Formula; Space group; System; Method; Remark; Volume [Å³ per atom]; measured
SnGe; I-4m2; +2.4% biaxial strain in the (001) plane; PET-MAD-S 1.6 (machine-learned potential); -; 30; -
Ga₂AlSb₂As; P3m1; -; DFT-PBE; -; 28; -
In₂GaS₃; Immm; under biaxial strain of -0.75% in the (001) plane; DFT-PBE; -; 22; -
GaAlO₃; R-3; -; SevenNet-l3i5 (machine-learned potential); -; 9; -
ordered Sc₀.₁₂₅Ga₀.₁₂₅Al₀.₇₅N; C2/m; -; PET-OMat-S (machine-learned potential); -; 9; -
Zr₂SnC MAX phase; -; -; PET-OMat-S (machine-learned potential); -; 18; -
rock salt NiO; -; under biaxial strain of +1% in the (001) plane; DFT-PBEsol; not the ground state; 9; unstrained NiO (Fm-3m): volume = 9.11 Å³/atom (diffraction)
K₂WO₄; C2/m; at 9 gigapascals; DFT-PBEsol; -; 14; K2WO4 (C2/m) at ambient pressure: volume = 18.36 Å³/atom (diffraction)
TaMoN; P4/nmm; -; DFT-PBEsol; -; 12; volume = 12.34 Å³/atom (diffraction)
cubic BaTiO₃; Pm-3m; -; DFT-PBEsol; -; 13; volume = 13.61 Å³/atom (diffraction)
Mg₃Al₂N₄; C2/c; -; PBE+D3(BJ); -; 11; -
tetragonal LiInO₂; -; -; RPBE; -; 12; -
Li₂HgPb; P6₃/mmc; -; PET-OMat-S (machine-learned potential); -; 25; -
K₂TiMoS₆; P4/mmm; at 6 gigapascals; DFT (LDA); -; 19; -
AgSbSe₂; P3m1; -; DFT (LDA); -; 28; -
ordered Sn₀.₀₆₂₅Si₀.₄₃₇₅Ge₀.₅; P-4m2; -; DFT-PBEsol; -; 22; -
SiO2; P6222; -2% biaxial strain in the (0001) plane; DFT-PBEsol; -; 14; unstrained SiO2 (P6222): volume = 13.23 Å³/atom (diffraction)
Ni₂Ag₃Cu₂Ga; Pmmm; -; DFT-PBE; -; 14; -
ordered ZrW₀.₅Mo₀.₅N₂; Cm; under biaxial strain of +1% in the (001) plane; DFT-r2SCAN; -; 11; -
AlB5N6; Amm2; at 1.5 GPa; PBE+D3(BJ); -; 9; -
YPd2Si2; I4/mmm; -; DFT-PBE; -; 17; -
W2MoReS8; P-6m2; -; PBE+D3(BJ); -; 17; -
CoPd₂Ni; P4/mmm; -; EAM (force field); -; 13; -
FeCoPdNi; Pmmm; -; DFT-PBE; -; 12; -
Ca₂SnO₄; Pbam; uniaxial [001] strain of -1.5%; DFT-r2SCAN; -; 13; unstrained Ca2SnO4 (Pbam): volume = 13.02 Å³/atom (diffraction)
ZrGe₂SiO₈; Cmmm; -; SevenNet-l3i5+D3(BJ) (machine-learned potential); -; 10; -
CsLiCaF₄; P4/mmm; -; PET-OMat-S (machine-learned potential); -; 21; -
SbTiO₃; P4mm; -; DFT-PBEsol; -; 13; -
Ga₄SiO₈; C2/m; -; DFT-PBEsol; -; 11; -
LaCrTeO6; P-31c; -; DFT-r2SCAN; -; 13; -
Hg₂SnSe₂Te; P3m1; at 1.5 gigapascals; PET-MAD-S 1.6 (machine-learned potential); -; 26; -
B2 CdAg; -; -; DFT-PBE; doubtful; 20; volume = 18.46 Å³/atom (diffraction)